DFT results

L10 NiPt by PET-OMat-S (machine-learned potential) => volume 13.3 Å3/atom
monoclinic Cu3Al5 [C2/m] by DFT-r2SCAN => volume 13.9 Å3/atom
Ta8HfVB12 [C2/m] by DFT-PBEsol => volume 10.5 Å3/atom
monoclinic W2Ga2Al7 [C2/m] by PET-OMat-S (machine-learned potential) => volume 16.3 Å3/atom
monoclinic PtNiZn3 [C2/c] by r2SCAN+rVV10 => volume 13.0 Å3/atom
orthorhombic Mn2Co3Al [Cmmm] by DFT-r2SCAN => volume 11.4 Å3/atom
orthorhombic KLi2Sb [Pmmn] by AM05 => volume 27.6 Å3/atom
trigonal Ba2SrFe2SnO9 [P-3m1] by DFT-PBEsol => volume 12.3 Å3/atom
tetragonal Pd5Ag4 [I4/mmm] by PET-MAD-S 1.6 (machine-learned potential) => volume 15.9 Å3/atom
SrZnO2 [Pna21] by DFT-PBEsol => volume 15.5 Å3/atom; vs measured: SrZnO2 (Pnma): volume 13.90 Å³/atom (diffraction)
hexagonal Co2Sn3 [P63/mmc] by SevenNet-l3i5 (machine-learned potential) => volume 19.0 Å3/atom
cubic Ca2RuH6 [Fm-3m] by rMS-RPBEl => volume 10.8 Å3/atom
trigonal ZrTiAs2 [P-3m1] by SevenNet-l3i5 (machine-learned potential) => volume 19.1 Å3/atom
monoclinic Mg4Pt2Ga3 [C2/m] by r2SCAN+D3(BJ)-ATM => volume 17.5 Å3/atom
orthorhombic SrNiO3 [Pnma] by DFT-PBEsol => volume 10.8 Å3/atom
orthorhombic Cs4CdHgTe4 [I222] by DFT-PBEsol => volume 44.4 Å3/atom